Simulation summary

- ZnNi2Ga (Fm-3m): DFT-r2SCAN volume 12 Å³/atom
- Ta4WRu intermetallic (P4/mmm): TPSS volume 17 Å³/atom
- MoTiSi3C5 (P3m1): DFT-HSE06 volume 11 Å³/atom
- zinc vanadium oxide Zn3V2O8 (P-1): DFT-HSE06 volume 13 Å³/atom
- yttrium scandium indium nitride Y3Sc2InN6 (P2/m): DFT-PBEsol volume 13 Å³/atom
- magnesium nickel boride MgNi3B (Pm-3m): DFT (LDA) volume 11 Å³/atom
- silver lead oxide Ag2PbO2 (C2/c): r2SCAN+rVV10 volume 17 Å³/atom; vs expt.: volume 17.30 Å³/atom (diffraction)
- NiCu2 (P-3m1), +1.5% uniaxial strain along [11-20]: OFR2 volume 11 Å³/atom
- sodium gallium oxide NaGaO2 (R3m): PET-OMAD-S (machine-learned potential) volume 11 Å³/atom; vs expt.: NaGaO2 (Pna21): volume 13.12 Å³/atom (diffraction)
- SnPb2Se2Te (P3m1): DFT-HSE06 volume 30 Å³/atom
- cesium gold copper arsenide Cs4AuCuAs2 (C2/m), at 8 GPa: DFT-PBEsol volume 27 Å³/atom
- K2NiF4-type Ca2SiO4: rev-vdW-DF2 volume 11 Å³/atom; vs expt.: Ca2SiO4 (P21/c): volume 12.24 Å³/atom (diffraction)
- AuGaSn (F-43m): PET-OMAD-S (machine-learned potential) volume 22 Å³/atom
- CsAgH2I4 (I422): PET-MAD-S 1.6 (machine-learned potential) volume 34 Å³/atom
- LaMoN3 (Pmc21): r2SCAN+SOC volume 14 Å³/atom
- cesium magnesium silver sulfide CsMgAgS2 (Cmme): r2SCAN+D3(BJ) volume 27 Å³/atom
- Zr2Si2TeSe (P4mm), -1% biaxial strain in the (110) plane: DFT-r2SCAN volume 21 Å³/atom
- SnZnCu2SeTe3 (Cm): MACE-MPA-0 (machine-learned potential) volume 28 Å³/atom
- WMo2 (P-1): HISS volume 15 Å³/atom
- tantalum rhodium boride TaRh2B4 (Immm), -0.75% uniaxial strain along [001]: DFT-r2SCAN volume 9 Å³/atom
- AlMg2NO2 (Cmc2_1): DFT-HSE06 volume 11 Å³/atom
- Hf2SSeTe2 (Imm2): DFT-PBEsol volume 27 Å³/atom
- rutile SnO2: DFT-PBEsol volume 12 Å³/atom; vs expt.: volume 11.91 Å³/atom (diffraction)
- Ca2Pd2In (Immm): PET-OMAD-S (machine-learned potential) volume 22 Å³/atom